Computed values

PET-OMat-S (machine-learned potential) run on Fe-Co-Pd compound Fe3CoPd2 (P3m1) finished: formation energy from the elements = 0.07 eV atom⁻¹
r2SCAN meta-GGA run on AlInGa2O6 (aluminum indium gallium oxide) (P-3m1) finished: formation energy from the elements = -2.21 eV atom⁻¹
DFT (PBE) run on LiZn3B (lithium zinc boride) (P6/mmm) finished: formation energy from the elements = 0.23 eV atom⁻¹
rSCAN run on InGa4PAs4 (Cm) (remark: doubtful: it includes the strain energy of another functional's geometry) finished: formation energy from the elements = -0.43 eV atom⁻¹
revPBE run on FeSi (iron silicide) (P6/mmm) (remark: doubtful: it includes the strain energy of another functional's geometry) finished: formation energy from the elements = -0.28 eV atom⁻¹; vs observed: FeSi (P213): formation enthalpy = -78.8 kJ/mol (298.15 K)
DFT (PBE) run on TaSbO5 (Amm2) finished: formation energy from the elements = -1.86 eV atom⁻¹
r2SCAN meta-GGA run on cubic perovskite PbHfO3 finished: formation energy from the elements = -2.83 eV atom⁻¹
SevenNet-0 (machine-learned potential) run on InGa4Al3N8 (indium gallium aluminum nitride) (Cm) finished: formation energy from the elements = -0.77 eV atom⁻¹
DFT-LDA run on Y-Mg-In compound YMg4In (F-43m) finished: formation energy from the elements = -0.01 eV atom⁻¹
SevenNet-l3i5 (machine-learned potential) run on cubic SrCl2, initial structure: Pbcn finished: formation energy from the elements = -2.53 eV atom⁻¹; vs observed: formation enthalpy = -828.4 kJ/mol (298 K)
rSCAN run on beta-Si3N4 (remark: doubtful: it includes the strain energy of another functional's geometry) finished: formation energy from the elements = -1.34 eV atom⁻¹; vs observed: formation enthalpy = -828 kJ/mol (powder, 298.15 K, fluorine combustion calorimetry)
optB88-vdW run on TaSiC2 (P63mc) (remark: doubtful: it includes the strain energy of another functional's geometry) finished: formation energy from the elements = 0.03 eV atom⁻¹
DFT (PBE) run on PtPdTi2Ge4 (platinum palladium titanium germanide) (Pm) finished: formation energy from the elements = -0.44 eV atom⁻¹
DFT (PBEsol) run on CsRbGe2Cl6 (Pm) finished: formation energy from the elements = -1.36 eV atom⁻¹
DFT (PBEsol) run on Ba2CeMoS6 (barium cerium molybdenum sulfide) (P4/mmm) finished: formation energy from the elements = -1.42 eV atom⁻¹
LAK run on Hf3TaTi2N6 (hafnium tantalum titanium nitride) (C2/m) (remark: doubtful: it includes the strain energy of another functional's geometry) finished: formation energy from the elements = -1.65 eV atom⁻¹
optB88-vdW run on HfTaC2 (hafnium tantalum carbide) (R-3m) finished: formation energy from the elements = -0.94 eV atom⁻¹
DFT (PBEsol) run on Ba2AlTaO6 (barium aluminum tantalum oxide) (P4/mmm) (remark: doubtful: it includes the strain energy of another functional's geometry) finished: formation energy from the elements = -3.03 eV atom⁻¹
r2SCAN meta-GGA run on HfZr2TiO8 (hafnium zirconium titanium oxide) (R-3m) (remark: doubtful: it includes the strain energy of another functional's geometry) finished: formation energy from the elements = -3.58 eV atom⁻¹
DFT-LDA run on BiSbAs2O8 (Pm) (remark: doubtful: it includes the strain energy of another functional's geometry) finished: formation energy from the elements = -1.57 eV atom⁻¹
PET-OMat-S (machine-learned potential) run on In2B2AlP5 (R3m) finished: formation energy from the elements = 0.00 eV atom⁻¹
PET-OMat-S (machine-learned potential) run on Cs6FeZnCl10 (cesium iron zinc chloride) (I-42m) finished: formation energy from the elements = -1.85 eV atom⁻¹
vdW-DF-cx run on TiPtSe4 (P2/m) (remark: doubtful: it includes the strain energy of another functional's geometry) finished: formation energy from the elements = -0.71 eV atom⁻¹
DFT (PBEsol) run on HFeS2 (Cmcm) (remark: doubtful) finished: formation energy from the elements = -0.30 eV atom⁻¹
r2SCAN meta-GGA run on Cd5MgTe6 (cadmium magnesium telluride) (C2/m) finished: formation energy from the elements = -0.49 eV atom⁻¹
DFT-LDA run on ZrSi3C2Ge2 (P3m1) (remark: doubtful: it includes the strain energy of another functional's geometry) finished: formation energy from the elements = 0.08 eV atom⁻¹
PET-OMAD-S (machine-learned potential) run on Pb4SSe2Te (Pm) (remark: doubtful: it includes the strain energy of another functional's geometry) finished: formation energy from the elements = -0.46 eV atom⁻¹
vdW-DF-cx run on TiZr4N5 (titanium zirconium nitride) (Immm) (remark: doubtful: it includes the strain energy of another functional's geometry) finished: formation energy from the elements = -2.16 eV atom⁻¹
DFT-LDA run on GeF2 (Pnma) (remark: doubtful: it includes the strain energy of another functional's geometry) finished: formation energy from the elements = -2.20 eV atom⁻¹; vs observed: GeF2 (P212121): formation enthalpy = -157.35 kcal/mol (298 K)
DFT (PBE) run on Nb2SSe2Te (P3m1) (remark: doubtful: it includes the strain energy of another functional's geometry) finished: formation energy from the elements = -0.77 eV atom⁻¹
PET-OMAD-S (machine-learned potential) run on TaNb2C3 (tantalum niobium carbide) (P-3m1) finished: formation energy from the elements = -0.65 eV atom⁻¹
DFT (PBEsol) run on AgIn5Te8 (silver indium telluride) (C2) finished: formation energy from the elements = -0.26 eV atom⁻¹; vs observed: AgIn5Te8 (P-42m): formation enthalpy = -507 kJ/mol, or -0.375 eV per atom (at 298 K, by electromotive force measurements)